{"formula": "KCl (potassium chloride)", "case": "(110) facet, t_film = 11.0 Å", "xc": "PBEsol", "ionization energy [eV]": 5.80, "measured": "KCl (Fm-3m): ionisation energy 8.6 eV (slow-electron absorption)"}
{"formula": "B2PN", "case": "two-dimensional (2D) nanosheet", "xc": "HSE06", "ionization energy [eV]": 5.61}
{"formula": "Bi4TeS5", "case": "two-dimensional (2D) nanosheet", "xc": "PBE", "ionization energy [eV]": 6.32}
{"formula": "SnSi2Ge3", "sg": "Imm2, orthorhombic", "case": "(010) facet, hydrogen-terminated film, 12.1 Å thick", "xc": "PBEsol", "ionization energy [eV]": 4.17}
{"formula": "AlBAs2", "sg": "R3m, rhombohedral", "case": "(11-20) facet, t_film = 9.3 Å", "xc": "PBE", "ionization energy [eV]": 4.92}
{"formula": "indium aluminum phosphide (In2AlP3)", "sg": "P3m1, trigonal", "case": "(11-20) facet, t_film = 8.2 Å", "xc": "PBE", "ionization energy [eV]": 5.44}
{"formula": "Hg2Cd2SeTe3", "sg": "R3m, rhombohedral", "case": "(11-20) facet, t_film = 11.6 Å", "xc": "RPBE", "ionization energy [eV]": 5.05}
{"formula": "MoSTe", "case": "neutral tellurium vacancy (V_{Te}) in a sheet, supercell of 36 atoms", "xc": "PBEsol", "remark": "doubtful", "ionization energy [eV]": 4.50}
{"formula": "MoAsBr", "sg": "R3m, rhombohedral", "case": "two-dimensional (2D) nanosheet, 1 monolayer", "xc": "HSE06@PBE", "remark": "doubtful", "ionization energy [eV]": 6.14}
{"formula": "AlIn4P2As3", "sg": "I-4m2, tetragonal", "case": "(100) facet, t_film = 8.4 Å", "xc": "PBEsol0", "ionization energy [eV]": 5.88}
{"formula": "Cd2SSe", "sg": "P3m1, trigonal", "case": "(11-20) facet, t_film = 6.3 Å", "xc": "PBEsol", "ionization energy [eV]": 5.94}
{"formula": "rhombohedral sodium niobium oxide", "sg": "R3c, rhombohedral", "case": "(11-20) facet, t_film = 5.4 Å", "xc": "PBE", "ionization energy [eV]": 5.51}
{"formula": "SnSb2Se2Te2", "sg": "R3m", "case": "sheet, 1 layer", "xc": "rev-vdW-DF2", "remark": "doubtful", "ionization energy [eV]": 4.71}
{"formula": "SbGaSe2Te", "sg": "R3m, rhombohedral", "case": "two-dimensional (2D) nanosheet, 1 monolayer", "xc": "PBE+D4", "remark": "doubtful", "ionization energy [eV]": 4.32}
{"formula": "rock-salt zinc(II) oxide", "sg": "Fm-3m, cubic", "case": "(001) facet, t_film = 8.5 Å", "xc": "PBE", "ionization energy [eV]": 5.16, "measured": "ZnO (P63mc): ionisation energy 7.92 eV"}
{"formula": "AlGaNAs", "sg": "P3m1, trigonal", "case": "(11-20) facet, t_film = 7.0 Å", "xc": "LDA", "ionization energy [eV]": 4.99}
{"formula": "Si2Ge2H", "case": "two-dimensional (2D) nanosheet, Cl substituted for the outermost H atoms", "xc": "PBE", "ionization energy [eV]": 5.59}
{"formula": "BiSeCl (bismuth selenochloride)", "sg": "Pnma, orthorhombic", "case": "(001) facet, t_film = 15.0 Å", "xc": "PBE+D4", "ionization energy [eV]": 5.91}
{"formula": "beta-digallium triselenide", "case": "(010) facet, t_film = 5.8 Å", "xc": "PBE", "ionization energy [eV]": 5.49}
{"formula": "MgO", "sg": "F-43m", "case": "(110) surface, 11.2 Å film", "xc": "PBE", "ionization energy [eV]": 5.49, "measured": "MgO (Fm-3m): ionisation energy 9.1 eV (UPS)"}
{"formula": "In2PAs", "sg": "P3m1", "case": "(11-20) surface, 4.2 Å film", "xc": "PBEsol", "ionization energy [eV]": 5.45}
{"formula": "zinc-blende AlAs", "sg": "F-43m", "case": "(110) surface, 6.1 Å film", "xc": "r2SCAN", "ionization energy [eV]": 5.61, "measured": "AlAs (F-43m): ionisation energy 6 eV"}
{"formula": "Li4Cl3Br", "sg": "C2/m, monoclinic", "case": "(010) facet, t_film = 3.6 Å", "xc": "PBE", "ionization energy [eV]": 7.03}
{"formula": "SnGeSb4Te8", "sg": "C2/m, monoclinic", "case": "two-dimensional (2D) nanosheet, thickness of 2 layers", "xc": "rev-vdW-DF2", "ionization energy [eV]": 4.81}